DFT results

Crystal & Symmetry & Theory & Result & measured \\
\hline
KY(SO4)2 & No. 155 & HSE06 hybrid DFT & calculated band gap Eg 7.42 eV & - \\
LiCr2AsO6 & R3 & r2SCAN+U & density 5.04 g/cm3; E_hull (compound itself excluded from the hull) 64 meV atom⁻¹ & - \\
Cs2TlGaF6 & No. 225 & HSE06 hybrid DFT & calculated minimum direct energy gap 6.61 eV & - \\
Hf3Te2S2Br4 & No. 10 & r2SCAN meta-GGA & calculated band gap Eg 0.29 eV & - \\
GdIr4Zn & P-6m2 & r2SCAN meta-GGA & calculated band gap Eg 0.00 eV & - \\
Ba3CdSn2 & No. 164 & r2SCAN meta-GGA & total magnetic moment per atom 0.00 μB/atom & - \\
TaMnNi2 & No. 119 & DFT (PBE) & volume 13.0 A^3/atom & - \\
Nb2VC2 & R3m & r2SCAN meta-GGA & total magnetic moment per atom 0.00 μB/atom & - \\
Hf3WN & No. 63 & r2SCAN+rVV10 & total magnetic moment per atom 0.00 μB/atom & - \\
K3ReO2(CN)4 & No. 2 & r2SCAN meta-GGA & volume 19.1 A^3/atom & volume 19.21 Å³/atom (diffraction) \\
scheelite-type YbVO4 & - & r2SCAN meta-GGA & calculated band gap Eg 0.77 eV & YbVO4 (I41/amd): optical gap 3.79 eV (at an unstated temperature, by optical absorption, on a single crystal) \\
RbAuBrCl2 & No. 139 & HSEsol & calculated band gap Eg 1.43 eV & - \\
LiBePO4 & No. 82 & HSE06 hybrid DFT & calculated minimum direct energy gap 9.11 eV; density 2.65 g/cm3 & - \\
Ba3Pb2O7 & I4/mmm & r2SCAN meta-GGA & compression modulus 105 GPa & - \\
RbScSe2 & No. 166 & r2SCANh & calculated band gap Eg 2.35 eV & - \\
Nb2F9 & No. 5 & r2SCAN meta-GGA & ΔEf -3.22 eV/atom & - \\
Cr3CoSb4 & No. 194 & DFT (PBE) & density 7.48 g/cm3; E_hull (compound itself excluded from the hull) 140 meV atom⁻¹; E_coh 3.47 eV/atom; DOS(EF) 0.70 per eV per atom & - \\
Sr2SiS4 & No. 4 & r2SCAN+rVV10 & volume 24.1 A^3/atom & - \\
Ba3SnO4(O2) & Cmmm & HSE06 hybrid DFT & ΔEf -2.22 eV/atom & - \\
BaCu2SnS4 & Ama2 & HSE06 hybrid DFT & calculated band gap Eg 2.03 eV & BaCu2SnS4 (P31): band gap 1.9 eV \\
LiNiAs & P63/mmc & DFT (PBE) & density 5.36 g/cm3; E_hull (compound itself excluded from the hull) 47 meV atom⁻¹; E_coh 3.58 eV/atom; DOS(EF) 0.43 per eV per atom & - \\
Ta2W2Re3Ni2 & I4/mmm & r2SCAN meta-GGA & total magnetic moment per atom 0.00 μB/atom & - \\
AlPS4 & No. 112 & r2SCAN+rVV10 & density 2.14 g/cm3; E_hull (compound itself excluded from the hull) -20 meV atom⁻¹; E_coh 3.95 eV/atom & - \\
Eu2ZrNb2O10 & No. 15 & r2SCAN meta-GGA & ΔEf -3.25 eV/atom & - \\
Rb2FeI2Br2 & P2 & r2SCAN+U & density 3.01 g/cm3; E_hull (compound itself excluded from the hull) 35 meV atom⁻¹ & - \\
CaZn2Ge2 & I4/mmm & r2SCAN meta-GGA & total magnetic moment per atom 0.00 μB/atom & - \\
BaSrRh4As4 & P4/mmm & r2SCAN meta-GGA & total magnetic moment per atom 0.00 μB/atom & - \\
RbVMo2O8 & No. 164 & HSE06 hybrid DFT & calculated minimum direct energy gap 2.53 eV & - \\
RbSbSe2 & No. 14 & HSE06 hybrid DFT & calculated band gap Eg 1.89 eV & - \\
BiCl3 & No. 14 & r2SCAN+D4 & volume 29.8 A^3/atom & BiCl3 (Pna21): volume 27.58 Å³/atom (diffraction) \\
K4Cu3F8 & No. 139 & r2SCAN meta-GGA & volume 16.7 A^3/atom & - \\
LuBi3O4Se2 & Cm & r2SCAN+rVV10 & total magnetic moment per atom 0.00 μB/atom & - \\